First-principles data

According to r2SCAN meta-GGA, niobium-site lead in L12 NbRu$_3$ (Pm$\bar{3}$m) (1-in-8 replacement) (remark: doubtful) has a ΔE$_{sub}$ of 2.99 eV.
According to HSEsol, the (110) surface plane of Sc$_8$RuCu$_2$ (C2/m) (13.4 Å thick) has a calculated band gap E$_g$ of 0.00 eV.
According to vdW-DF2, AgCu$_2$ (Cm) has an electronic density of states near the Fermi level (within about 0.4 eV) of 0.289 states/eV per atom.
At the r2SCAN meta-GGA level, HfZr2Co (Cmc21) shows a formation energy per atom of -0.15 eV atom⁻¹.
At the DFT (PBEsol) level, V3W3N4 (P4mm) shows a calculated band gap E$_g$ of 0.00 eV.
According to r2SCAN meta-GGA, a neutral ruthenium-on-bismuth antisite (site 1 of 2) in NaRuBi$_2$O$_6$ (R3) (30-atom simulation cell) has an average outward relaxation of the first-neighbor shell around the defect of -0.253 Å and a maximum atomic displacement in the host lattice of 0.414 Å.
At the DFT (PBEsol) level, Zr2Rh12AlGa (I4/mmm) shows an electronic density of states near the Fermi level (within about 0.4 eV) of 0.871 states/eV per atom and a mixing enthalpy with respect to P4/mmm ZrRh$_6$Ga and P4/mmm ZrRh$_6$Al of -1.102 meV/atom.
According to MN12-L, Mg5Ni (P-62m) has an electronic density of states near the Fermi level (within about 0.4 eV) of 0.435 states/eV per atom.
At the EAM (force field) level, the (11-20) surface of Ag3Cu (P-6m2) (8.4 Å film) shows a surface energy per unit area of 1.02 J m-2.
At the WC level, Na$_5$HCl$_4$ (I4/mmm) shows a Debye temperature (elastic) of 325.6 K.
According to r2SCAN+SOC, the (11-20) surface of Zr2TaMoC4 (R3m) (6.4 Å film) has an electronic density of states near the Fermi level (within about 0.2 eV) of 0.402 states/eV per atom.
At the HISS level, the (11-20) surface of TlMnSbI6 (P312) (15.0 Å film) shows a largest single-site spin moment (m$_{max}$) of 4.726 Bohr magnetons.
At the HSE06 hybrid DFT level, scandium-site tantalum in delafossite ScCuO$_2$ (R$\bar{3}$m) (1-in-7 replacement) (remark: doubtful: the moment doesn't fit the electron count, so bands are partly filled on this k-mesh) shows a calculated maximum gap around the Fermi energy of 2.206 eV, a calculated HOMO-LUMO gap of 0.000 eV, a cell spin magnetic moment of 1.25 Bohr magnetons and a largest single-site spin moment (m$_{max}$) of 0.833 Bohr magnetons. In the lab, undoped ScCuO2 (3-layer polytype, R-3m) shows an optical gap of 3.88 eV (powder, UV-vis absorption spectra).
According to DFT (PBEsol), fluorine-site sulfur (2-fold site) in YCoF$_5$ (C2/c) (1-in-20 replacement) has a cell spin magnetic moment of 13 Bohr magnetons and a largest single-site spin moment (m$_{max}$) of 2.633 Bohr magnetons.
At the r2SCAN meta-GGA level, neutral interstitial hydrogen in RbH$_4$VO$_2$F$_4$ (C2/c) (pure-element reservoirs, 24-atom supercell) shows a defect formation enthalpy ΔH$_f$ of 1.58 eV.
At the HSE06 hybrid DFT level, the (11$\bar{2}$0) surface plane of RbScGeBr$_6$ (P312) (3.5 Å thick) shows a calculated band gap E$_g$ of 3.68 eV.